Computed values

BiSb3O6 (space group Pc) / r2SCAN+D3(BJ) / relative permittivity ε_r (electronic contribution, averaged over directions) 4.882 / directionally averaged long-wavelength refractive index 2.209
In3BP3Sb (space group Amm2) / HSEsol+SOC / calculated energy band gap 0.81 eV
MgSnBr6 (space group R-3), +3% biaxial strain in the (0001) plane, other dimensions held / r2SCAN / lowest Γ-point phonon frequency excluding acoustic modes (imaginary reported as negative) 53.40 cm^-1 / relative permittivity ε_r (electronic contribution, averaged over directions) 4.314 / directionally averaged long-wavelength refractive index 2.077
Rb2YScSeS3 (space group Pm) / HSE06 / crystal density 3.736 g cm⁻³ / avg. NN distance r_NN 2.832 Å / lattice parameter along the a axis 6.927 Å / b-axis lattice constant 4.003 Å / unit-cell parameter c 8.044 Å / lattice parameter β (conventional cell) 107.0 degrees
ordered In2S0.5Se0.5 (space group C2/m) / r2SCAN / shortest bond length from Se to its first coordination sphere 2.924 Å / distance from Se to its farthest first-shell neighbor 2.946 Å
Al3GaPSb3 (space group Amm2) / HSE06 / E_form -0.30 eV per atom
YTl2BiSe3S (space group Pm) / PBEsol / v_L (polycrystal) 3.245 km s⁻¹ / transverse wave speed c_T in a polycrystalline solid 1.815 km s⁻¹ / Debye temperature from elastic constants 198.7 K
GaAlN2 (space group R-3m), at 4 GPa / r2SCAN / volume 8.7 Å^3/atom
Cs4AuBr2Cl (space group P2/m) / DD-r2SCANH / calculated energy band gap 5.40 eV
FrLuSe2 (space group R-3m) / SCAN+rVV10 / orientationally averaged effective hole mass (harmonic average) 0.421 m_e
wurtzite-stannite Cu2ZnSnSe4 / r2SCAN / crystal density 5.629 g cm⁻³ / avg. NN distance r_NN 2.433 Å / lattice parameter along the a axis 8.016 Å / b-axis lattice constant 6.960 Å / unit-cell parameter c 6.632 Å / average distance from Se to its 4 nearest neighbors 2.470 Å; vs measured: Cu2ZnSnSe4 (I-4): density = 5.67 g/cm³
SrCaMgAs2 (space group Cmc21) / PBEsol (remark: doubtful) / relative permittivity ε_r (electronic contribution, averaged over directions) 9.257 / directionally averaged long-wavelength refractive index 3.042
AsTaO4 (space group Pnc2) / r2SCAN / E_form -2.21 eV per atom
In2Ga2AsSbP2 (space group Pm) / HISS / volume 25.1 Å^3/atom
MgAg2GeS4 (space group P-42m) / r2SCAN+rVV10 / calculated smallest direct gap 1.003 eV
MoCoP (space group P-62m) / SOGGA / E_form -0.77 eV per atom
TiAs (space group P-6m2), -3% biaxial strain in the (0001) plane, other dimensions held / AM05 / calculated energy band gap 0.00 eV; vs measured: unstrained TiAs (P63/mmc): band gap = 0 eV (metallic, no gap)
ordered WSe1.5Te0.5 (space group Imm2) / SCAN (remark: doubtful: it includes the strain energy of another functional's geometry) / E_form -0.38 eV per atom
ZrVS4 (space group P2/m) / LDA / DOS within ~0.4 eV of E_F 0.611 states/eV per atom / spin polarisation of the electronic states near the Fermi level 53.80 % / largest local spin magnetic moment μ_spin 0.867 μ_B
In2Ga3P2As3 (space group Imm2) / PBEsol (remark: without LO-TO splitting) / highest phonon wavenumber at q = 0 (without LO–TO splitting) 341 cm^-1
Cd3S2Se (space group Cmc21) / r2SCAN+SOC / E_form -0.80 eV per atom
CdHgZn2Se4 (space group P-42m), +3% shear strain between [110] and [001] / r2SCAN / lowest Γ-point phonon frequency excluding acoustic modes (imaginary reported as negative) 31.56 cm^-1
tetragonal PbO, +3% biaxial strain in the (110) plane / rVV10 / lowest Γ-point phonon frequency excluding acoustic modes (imaginary reported as negative) 75.22 cm^-1
Li3Bi (space group P63/mmc) / PBEsol / volume 20.5 Å^3/atom